DFT-r2SCAN gives antiperovskite La3InN a theoretical density of 6.67 g/cm3, a ΔE vs. competing phases of -79 meV/atom, a cohesive energy E_c of 4.83 eV atom⁻¹ and a total density of states (TDOS) at E_F of 0.44 per eV per atom. In the lab, it shows a density of 6.821 g/cm³ (cubic, calculated from X-ray lattice parameter).
AMSET (r2SCAN's bands fitted to HSE06's, with spin-orbit coupling) predicts that AgMg2InS4 (Cm) has a hole mobility at p = 10¹⁹ cm⁻³ and 300 K (AMSET) of 10 cm²/Vs, a Fröhlich scattering rate for holes in the pristine material at 300 K of 146.3 per ps and a polar optical phonon (POP) fraction of intrinsic hole scattering at 300 K of 82 %.
DFT-r2SCAN predicts that MgSnF6 (#225) has a volume per atom of 15.3 Å3/atom.
r2SCAN with independent particles and HSE06's gap gives trigonal Rb2GeF6 (gap: HSE06, wavelength: 589, thickness: 500) a high-frequency dielectric constant ε_∞ in the independent-particle approximation of 2.07.
PBEsol, at 300 K with vibrations predicts that PaAs (Fm-3m) has a vibrationally corrected PBEsol equilibrium volume at 300 K of 23.55 Å3/atom.
DFT-r2SCAN gives Re3Ni (#194) a ħω_p (r²SCAN) of 5.48 eV, a 300 K resistivity of 8-nm-wide square nanowires calculated with the r²SCAN functional of 16.0 micro-ohm cm, an electrical resistivity due to phonon scattering at 77 K, calculated with Ziman's formula and the r2SCAN functional of 1.27 micro-ohm cm, a phonon-limited (1/ρ)(dρ/dT) at T = 300 K from r2SCAN of 0.367 % per K, a Drude mean free time of electrons at 300 K from the r2SCAN functional of 17.6 fs and an electrical resistivity anisotropy ratio (max/min) of 1.22.
r2SCAN+rVV10 predicts that TlLuSe2 (R-3m) has a volume per atom of 27.6 Å3/atom.
r2SCAN, of the electrons alone, at long wavelengths gives KZnSb (P63/mmc) a birefringence of 1.263 and a n of 3.063.
r2SCAN+rVV10 gives KCdAs (#194) a calculated energy band gap of 0.25 eV.
DFT-r2SCAN gives half-Heusler LiMgBi (#216) a ΔE_f of -0.54 eV atom⁻¹.
DFT-r2SCAN gives RbCeTe2 (#166) a volume per atom of 40.7 Å3/atom. Experiment gives RbCeTe2 (R-3m) a volume of 39.57 Å³/atom (diffraction).
DFT-r2SCAN gives Ti2SnC MAX phase (#194) a volume per atom of 14.9 Å3/atom.